optB86b-vdW gives AlOCl [Pmmn] a lattice parameter a of 3.158 Å, a lattice parameter b of 3.638 Å and a length of lattice vector c of 7.819 Å. Measurements on it find a = 3.61, b = 3.62, c = 7.67 Å (diffraction, on the paper's own axes).